Computed values

DFT (LDA) predicts that tetragonal magnesium silver phosphide MgAgP (space group P4/nmm, no. 129) (remark: without LO-TO splitting) has a highest optical phonon frequency at Γ of 340 cm-1.
MACE-MPA-0 (machine-learned potential) gives rhombohedral Au2AgGa intermetallic (space group R-3m, no. 166) (remark: without LO-TO splitting) a highest optical phonon frequency at Γ of 162 cm-1.
DFT-PBEsol predicts that Mg2Zr2Au2AgZn (space group P-4m2) (remark: without LO-TO splitting) has a highest optical phonon frequency at Γ of 259 cm-1.
DFT-r2SCAN predicts that NaZnSeH (space group R-3m) (-1.5% biaxial strain in the (11-20) plane) (remark: without LO-TO splitting) has a highest optical phonon frequency at Γ of 1700 cm-1.
DFT-r2SCAN predicts that tetragonal nickel zinc silicide NiZn2Si (space group I-4m2, no. 119) (remark: without LO-TO splitting) has a highest optical phonon frequency at Γ of 268 cm-1.
DFT-PBEsol predicts that monoclinic BiCaS2Br (space group C2/m, no. 12) (remark: without LO-TO splitting) has a highest optical phonon frequency at Γ of 293 cm-1.
DFT-PBEsol predicts that tetragonal Al4GaN2As3 (space group I-4m2, no. 119) (remark: without LO-TO splitting) has a highest optical phonon frequency at Γ of 530 cm-1.
DFT-HSE06 predicts that wurtzite gallium arsenide (-3% biaxial strain in the (11-20) plane) (remark: without LO-TO splitting) has a highest optical phonon frequency at Γ of 284 cm-1. When GaAs (P63mc) is measured, the highest zone-centre phonon is 267 cm⁻¹ (nanostructure, Raman scattering at room temperature).
PET-OMat-S (machine-learned potential) predicts that Cd2MgS3 (space group P63mc) (remark: without LO-TO splitting) has a highest optical phonon frequency at Γ of 362 cm-1.
GFN1-xTB (tight binding) gives HgPb3Se3Te (space group R3m) (at 6 GPa) (remark: without LO-TO splitting) a highest optical phonon frequency at Γ of 166 cm-1.
DFT-r2SCAN gives YTlSnI6 (space group P312) (on the lattice of YTlGeI6) (remark: without LO-TO splitting) a highest optical phonon frequency at Γ of 168 cm-1.
DFT-PBEsol gives trigonal magnesium cadmium telluride MgCd5Te6 (space group P3m1, no. 156) (remark: without LO-TO splitting) a highest optical phonon frequency at Γ of 260 cm-1.